{"compound": "NiCu3", "space_group": "C2/m", "method": "r²SCAN", "average volume per atom [Å³/atom]": 11.1}
{"compound": "orthorhombic perovskite MgGeO3", "system": "(0 0 1) slab, 5.0 Å thin film", "method": "DFT-LDA", "valence band maximum below the vacuum level [eV]": 6.37}
{"compound": "ordered Ga0.5Al0.5Sb", "space_group": "R3m", "system": "(11-20) slab, 4.4 Å thin film", "method": "GGA-PBE", "computed Eg^dir [eV]": 1.384}
{"compound": "omega-phase Ti", "system": "(10-10) slab, 14.5 Å thin film", "method": "rev-vdW-DF2", "DOS near EF (about ±0.2 eV) [states/eV per atom]": 1.212}
{"compound": "ordered Hf0.5Ti0.5Si", "space_group": "Pmn2_1", "system": "(1 0 0) slab, 3.7 Å thin film", "method": "GGA-PBEsol", "E_surf [J/m²]": 2.17}
{"compound": "Rh", "method": "GGA-PBE", "DOS near EF (about ±0.4 eV) [states/eV per atom]": 1.377}
{"compound": "LaRhGe3", "space_group": "I4mm", "system": "(1 0 0) slab, 6.6 Å thin film", "method": "GGA-PBEsol", "DOS near EF (about ±0.2 eV) [states/eV per atom]": 0.368}
{"compound": "Cu3TaSe3S", "space_group": "R3m", "method": "GGA-PBEsol", "maximum phonon frequency at Γ (simulation cell) [1/cm]": 401.8, "mixing enthalpy with respect to P-43m Cu3TaS4 and P-43m Cu3TaSe4 [meV per atom]": -2.749}
{"compound": "Bi3SbTe6", "space_group": "Cm", "system": "free-standing 2D crystal, layer count 1", "method": "r2SCAN+D3(BJ)-ATM", "computed E_gap [eV]": 1.22}
{"compound": "Ta2NbWAl12", "space_group": "Pmmm", "system": "Ge_Al (site 1 of 6), 1 in every 24 substituted", "method": "GGA-PBEsol", "substitution energy E_sub [eV]": 0.64}
{"compound": "Li4Zn3CdAs4", "space_group": "P-43m", "method": "PET-OMAD-S (machine-learned potential)", "bulk modulus [GPa]": 56}
{"compound": "Ru3IrO8", "space_group": "C2/m", "system": "neutral Vac_O (site 3 of 3), 24-atom simulation cell", "method": "r²SCAN", "DOS near EF (about ±0.4 eV) [states/eV per atom]": 0.547}
{"compound": "GeBi2Te4", "space_group": "R-3m", "system": "sheet, 2 layers", "method": "vdW-DF-cx", "computed Eg^dir [eV]": 0.696, "observed": "bulk GeBi2Te4 (trigonal, R-3m): band gap 0.19 eV"}
{"compound": "MgGeN2", "space_group": "P3m1", "method": "SCAN", "remark": "doubtful: it includes the strain energy of another functional's geometry", "formation energy [eV/atom]": -0.54}
{"compound": "PtRu2GaAl2", "space_group": "Cmmm", "system": "(1 0 0) slab, 4.2 Å thin film", "method": "PET-OMat-S (machine-learned potential)", "E_surf [J/m²]": 1.87}
{"compound": "Li3Al2", "space_group": "R-3m", "system": "(0001) slab, 14.1 Å thin film", "method": "PBE+D3(BJ)", "work function φ [eV]": 4.18}
{"compound": "Nb2TaCN2", "space_group": "I4mm", "system": "(1 1 0) slab, 4.4 Å thin film", "method": "r²SCAN", "DOS near EF (about ±0.2 eV) [states/eV per atom]": 0.471}
{"compound": "K4CuAlF8", "space_group": "C2/m", "system": "O_F (site 5 of 5), O doping level: 6.25%", "method": "GGA-PBEsol", "a-axis length [Å]": 13.33, "cell length b [Å]": 3.960, "lattice parameter c [Å]": 8.330, "mean distance between the dopant and its 2 nearest neighbours [Å]": 1.773, "change in cell volume per atom [%]": -3.453}
{"compound": "InN", "space_group": "F-43m", "system": "(1 1 0) slab, 5.3 Å thin film", "method": "GGA-PBEsol", "valence band maximum below the vacuum level [eV]": 5.22}
{"compound": "LaYO3", "space_group": "P-3m1", "system": "(11-20) slab, 3.8 Å thin film", "method": "DFT-LDA", "valence band maximum below the vacuum level [eV]": 4.61}
{"compound": "clinocervantite (SbO2)", "method": "MACE-MPA-0 (machine-learned potential)", "average volume per atom [Å³/atom]": 13.8, "observed": "volume 12.66 Å³/atom (diffraction)"}
{"compound": "WRuO4", "space_group": "P-42_1m", "system": "(1 0 0) slab, 9.5 Å thin film", "method": "GGA-PBE", "electron affinity (EA) [eV]": 5.57}
{"compound": "ZnO", "system": "(10-10) slab, 8.5 Å thin film", "method": "GGA-PBE", "electron affinity (EA) [eV]": 4.80, "observed": "electron affinity 4.6 eV (single crystal, (10-10) face, sputtered and annealed, extrapolated to time zero after annealing, ARUPS)"}
{"compound": "Zr2SiGeO8", "space_group": "C2", "system": "neutral Vac_O (next to 1 Si), 24-atom cell, μi = μi(pure element)", "method": "GGA-PBE", "remark": "doubtful: it includes the strain energy of another functional's geometry", "formation energy [eV]": 5.54}
{"compound": "VSnSe4", "space_group": "C2/m", "system": "free-standing 2D crystal, layer count 1", "method": "r2SCAN+rVV10", "remark": "doubtful", "spin polarization near EF [%]": 64.83}
{"compound": "AlBNP", "space_group": "P3m1", "system": "neutral H_i, 36-atom cell, μi = μi(pure element)", "method": "PBE+D3(BJ)", "formation energy [eV]": -0.54}
{"compound": "MnB2", "space_group": "P6/mmm", "system": "neutral Mn vacancy, 24-atom cell", "method": "revTPSS", "DOS near EF (about ±0.4 eV) [states/eV per atom]": 0.284, "spin polarization near EF [%]": 19.14, "net spin magnetisation per cell [Bohr magnetons]": 3.663, "largest on-site spin moment [Bohr magnetons]": 2.407}
{"compound": "FeCo3", "space_group": "Pm-3m", "system": "(1 1 1) slab, 8.0 Å thin film", "method": "GGA-PBEsol", "E_surf [J/m²]": 2.51}
{"compound": "TiO2(B)", "space_group": "C2/m", "system": "(0 0 1) slab, 18.8 Å thin film", "method": "GGA-PBE", "remark": "doubtful: it includes the strain energy of another functional's geometry", "E_surf [J/m²]": 0.33, "observed": "TiO2 (rutile, P42/mnm): mean surface energy 2.2 J/m² (anhydrous surface)"}
{"compound": "Al4HfZrC5", "space_group": "R3m", "system": "neutral Hf_Al (site 2 of 4), 33-atom cell, μi = μi(pure element)", "method": "PET-OMAD-S (machine-learned potential)", "formation energy [eV]": -0.30}
{"compound": "Co", "space_group": "Fm-3m", "system": "(1 1 1) slab, 10.2 Å thin film", "method": "optB88-vdW", "DOS near EF (about ±0.2 eV) [states/eV per atom]": 1.180, "spin polarization near EF [%]": -73.92, "largest on-site spin moment [Bohr magnetons]": 1.687}
{"compound": "rock-salt TiN", "space_group": "Fm-3m", "system": "S substituting for N, 1 in 16", "method": "PBE+rVV10L", "DOS near EF (about ±0.4 eV) [states/eV per atom]": 0.414}